FeNiB2 (Pmn21)
functional: PBE
lattice constant a: 3.073 Å
lattice constant b: 5.201 Å
lattice constant c: 3.963 Å
density: 7.140 g/cm³
mean distance to the nearest neighbour: 1.967 Å
shortest distance between two atoms: 1.845 Å

4H-SnS2, Cl_S defect (site 2 of 2), 25% Cl
functional: PBE+D3(BJ)
lattice constant a: 3.721 Å
lattice constant c: 11.98 Å
mean distance from the doped site to its 3 nearest neighbours: 2.828 Å
change in volume per atom: 6.048 %

B2 IrAl (Pm-3m)
functional: PBEsol
lattice constant a: 2.989 Å
density: 13.63 g/cm³
mean distance to the nearest neighbour: 2.589 Å
shortest distance between two atoms: 2.589 Å
expt.: a = 2.985 Å (B2), density = 13.709 g/cm³ (X-ray)

BiSbSe2Te (R3m)
functional: PBE+D3(BJ)
lattice constant a: 4.171 Å
lattice constant c: 28.75 Å
expt.: a = 4.16, c = 29.41 Å (powder XRD of crushed crystals)

RbLiSe (P4/nmm), Cd_Li defect, 1 in 8
functional: r2SCAN
lattice constant a: 4.653 Å
lattice constant c: 7.643 Å
mean distance from the doped site to its 4 nearest neighbours: 2.851 Å
change in volume per atom: 4.011 %

CSi5 (P-6m2), Sb_Si defect (site 5 of 5), 1 in 30
functional: r2SCAN
lattice constant a: 3.611 Å
lattice constant c: 18.13 Å
mean distance from the doped site to its 4 nearest neighbours: 2.511 Å
change in volume per atom: 2.306 %

HfTi2VO8 (Cmmm)
functional: LDA
lattice constant a: 6.483 Å
lattice constant b: 6.504 Å
lattice constant c: 5.932 Å

Bi2Sb2Se3Te3 (P-1), P_Se defect (3-fold site), 1 in 9
functional: PBEsol
lattice constant a: 4.149 Å
lattice constant b: 7.226 Å
lattice constant c: 10.23 Å
mean distance from the doped site to its 3 nearest neighbours: 2.685 Å
change in volume per atom: -1.055 %

Mo3ReS8 (Pmm2)
functional: PBE+D3(BJ)
lattice constant a: 3.133 Å
lattice constant b: 12.05 Å
lattice constant c: 5.452 Å

Y4As2S3 (P-6m2), Hf substituting for Y (10-fold site), 1 in 12
functional: PBEsol
lattice constant a: 8.115 Å
lattice constant c: 3.806 Å
mean distance from the doped site to its 2 nearest neighbours: 2.463 Å
change in volume per atom: -1.891 %

HfTiGe2O8 (Immm)
functional: r2SCAN
lattice constant a: 5.935 Å
lattice constant b: 6.439 Å
lattice constant c: 6.551 Å

wurtzite AlN (P63mc)
functional: r2SCAN
lattice constant a: 3.107 Å
lattice constant c: 4.979 Å
density: 3.271 g/cm³
mean distance to the nearest neighbour: 1.888 Å
mean distance from Al to its 4 nearest neighbours: 1.891 Å
expt.: a = 3.11, c = 4.965 Å (cph), density = 3.27 g/cm³ (wurtzite, ceramic)

Cd2SSe (R3m), P_Se defect (site 2 of 2), 12.5% P
functional: r2SCAN
lattice constant a: 4.221 Å
lattice constant c: 41.87 Å
mean distance from the doped site to its 4 nearest neighbours: 2.521 Å
change in volume per atom: -0.798 %

BeCo (Pm-3m), Ga_Be defect, 1 in 16
functional: PBE
lattice constant a: 2.614 Å
mean distance from the doped site to its 8 nearest neighbours: 2.344 Å
change in volume per atom: 2.685 %

Ge2Sc2Te5 (P-3m1), Mg_Sc defect, 1 in 8
functional: rev-vdW-DF2
lattice constant a: 4.167 Å
lattice constant c: 17.07 Å
mean distance from the doped site to its 6 nearest neighbours: 3.028 Å
change in volume per atom: -0.045 %

Ga2AsSb (P3m1), Zn_Ga defect (next to 3 As and 1 Sb), 1 in 18
functional: PBE
lattice constant a: 4.207 Å
lattice constant c: 6.981 Å
mean distance from the doped site to its 4 nearest neighbours: 2.561 Å
change in volume per atom: -0.497 %

NbSTe (R3m)
functional: PBE+D3(BJ)
lattice constant a: 3.467 Å
lattice constant c: 19.08 Å
density: 6.336 g/cm³
mean distance to the nearest neighbour: 2.576 Å
mean distance from Nb to its 6 nearest neighbours: 2.633 Å

HgTe, slab cut parallel to the (110) plane, about 7 Å thick
functional: PBE
lattice constant a: 4.699 Å
lattice constant b: 6.645 Å
mean distance to the nearest neighbour: 2.825 Å
height between the outermost atoms: 5.059 Å

zinc blende SnC, N_C defect, 1 in 16
functional: PBEsol
lattice constant a: 5.034 Å
mean distance from the doped site to its 4 nearest neighbours: 2.202 Å
change in volume per atom: 0.155 %

face-centered cubic Ru, Au_Ru defect, 1 in 27
functional: PBE
lattice constant a: 3.822 Å
mean distance from the doped site to its 12 nearest neighbours: 2.762 Å
change in volume per atom: 0.967 %

GaP (C2/m)
functional: r2SCAN
lattice constant a: 6.652 Å
lattice constant b: 3.841 Å
lattice constant c: 6.744 Å
density: 4.110 g/cm³
mean distance to the nearest neighbour: 2.288 Å
mean distance from P to its 4 nearest neighbours: 2.333 Å
expt.: GaP (F-43m): density = 4.14 g/cm³

SnGeSi2O8 (Pmmm)
functional: PBE
lattice constant a: 2.886 Å
lattice constant b: 6.297 Å
lattice constant c: 6.374 Å

SnP, slab cut parallel to the (100) plane, about 12 Å thick
functional: PBEsol
lattice constant a: 3.819 Å
lattice constant b: 5.915 Å
mean distance to the nearest neighbour: 2.592 Å
height between the outermost atoms: 9.395 Å

HfZrSn4S8Se4 (P1)
functional: r2SCAN+D3(BJ)
lattice constant a: 3.706 Å
lattice constant b: 6.413 Å
lattice constant c: 18.42 Å